DFT results

With r2SCAN+U, we obtain for Ba$_{3}$MnO$_{4}$ (P$\bar{4}$2$_{1}$c) a cell volume per atom of 20 Å³/atom. With r2SCAN+rVV10, we obtain for defect chalcopyrite CdGa2S4 (I-4) a cell volume per atom of 22 Å³/atom. In the lab, CdGa2S4 (I-4) shows a volume of 22.37 Å³/atom (diffraction). Calculations on Ni4Sn3Sb9 (Cm) with DFT-r2SCAN yield a cell volume per atom of 24 Å³/atom. With DFT-r2SCAN, we obtain for Sr6YAl(BO3)6 (R-3) a cell volume per atom of 12 Å³/atom. With DFT-r2SCAN, we obtain for C$_{12}$Sn$_{2}$Ta$_{13}$ (R$\bar{3}$m) a cell volume per atom of 13 Å³/atom. Calculations on Cd3ZnTe4 (I-42m) with HSE06+D3 yield a cell volume per atom of 32 Å³/atom. With DFT-r2SCAN, we obtain for C$_{8}$Ti$_{9}$ (R$\bar{3}$) a cell volume per atom of 11 Å³/atom. Calculations on B$_{3}$ScTa (Cmcm) (ISPIN = 1) with DFT-r2SCAN yield a cell volume per atom of 10 Å³/atom.